monoclinic TiVSn2S8 (P2/m), 2D form, layer count 2 | HSE06+D3(BJ) (remark: doubtful) | theoretical energy gap: 0.9 eV
monoclinic Ca2ScAgTe4 (P2/m) | HSE06 | theoretical energy gap: 1.0 eV
rhombohedral In2S3 (R-3c), (11-20) surface plane, film thickness 9.9 Å | HSE12s | theoretical energy gap: 1.6 eV; vs experiment: bulk In2S3 (beta, tetragonal, I41/amd): band gap 2.0 eV (single crystal, optical absorption)
tetragonal ZnAlGaSiAs4 (I-4) | rVV10 | theoretical energy gap: 0.7 eV
HfZr5In4 (P4/mmm), (110) surface, 8.8 Å film | HISS | theoretical energy gap: 0.0 eV
tetragonal V4Ru4Ni5 (I4/m), (1 0 0) surface plane, film thickness 13.8 Å | r2SCAN+rVV10 | theoretical energy gap: 0.0 eV
Ta2WMo8 (C2/m), (001) surface, 6.8 Å film | r2SCAN+SOC | theoretical energy gap: 0.0 eV
orthorhombic Ba2SrCl6 (Immm), (1 0 0) surface plane, film thickness 10.1 Å | MS-PBEl | theoretical energy gap: 5.4 eV
orthorhombic TiIn2 (Cmmm), (1 0 0) surface plane, film thickness 8.5 Å | BEEF-vdW | theoretical energy gap: 0.0 eV
tetragonal La2Rh2Au (P4/mbm), (1 0 0) surface plane, film thickness 11.1 Å | N12 | theoretical energy gap: 0.0 eV
monoclinic ordered AlP0.4As0.6 (C2), (1 0 0) surface plane, film thickness 13.3 Å | HSE06 | theoretical energy gap: 0.9 eV
Co2Si3, (0001) surface slab, approximately 9 Å thick | r2SCAN | theoretical energy gap: 0.0 eV
orthorhombic Hf5W (Cmmm) | WC | theoretical energy gap: 0.0 eV
monoclinic MgCd2Zn5O8 (Pm) | HSE06 | theoretical energy gap: 2.0 eV
HgGaSbTe (R3m), (11-20) surface, 4.4 Å film | HSE06 | theoretical energy gap: 1.8 eV
KClF6 (R-3) | DD-RSH-CAM | theoretical energy gap: 6.8 eV
monoclinic Pd5Au2Zn2 (C2/m), (1 0 0) surface plane, film thickness 11.2 Å | r2SCAN | theoretical energy gap: 0.0 eV
orthorhombic PBr5 (Pbcm) | r2SCAN | theoretical energy gap: 2.1 eV
tetragonal Ag4Cu (P4/mmm), (1 1 0) surface plane, film thickness 6.1 Å | HSE06 | theoretical energy gap: 0.0 eV
CsVCl6 (F-43m), (110) surface, 7.1 Å film | PBEsol | theoretical energy gap: 1.0 eV
Co4Pd (R-3m), (10-11) surface, 4.4 Å film | optPBE-vdW | theoretical energy gap: 0.0 eV
Pd5PbBi (P4/mmm) | LDA | theoretical energy gap: 0.0 eV
hcp Co, (0001) surface plane, film thickness 6.0 Å | PBEsol+SOC | theoretical energy gap: 0.0 eV; vs experiment: bulk Co (P63/mmc): band gap 0 eV (a metal, no gap)
tetragonal Sr2ZrS2Te2 (I4/mmm) | HSE06 | theoretical energy gap: 0.6 eV
rhombohedral Co3Cu (R-3m), (11-20) surface plane, film thickness 7.4 Å | r2SCAN | theoretical energy gap: 0.0 eV
monoclinic In2Ga4Te5Se (Cm), 2D form, layer count 2 | HISS | theoretical energy gap: 2.2 eV
tetragonal BaAlGeF (P4/nmm), (1 0 1) surface plane, film thickness 7.7 Å | r2SCAN | theoretical energy gap: 0.1 eV
orthorhombic BaSrAl4S8 (C222) | HSE06 | theoretical energy gap: 4.9 eV
orthorhombic Ba2Sr2O3 (Cmm2) | GW (G0W0@HSE06) | theoretical energy gap: 0.8 eV
TiCoAl (Cmcm), (100) surface, 7.7 Å film | PBEsol | theoretical energy gap: 0.0 eV
tetragonal BaAg2Sb2 (P4/nmm), (1 1 0) surface plane, film thickness 4.8 Å | HSE06 | theoretical energy gap: 0.0 eV
tetragonal Nb3Au2 (I4/mmm) | r2SCAN | theoretical energy gap: 0.0 eV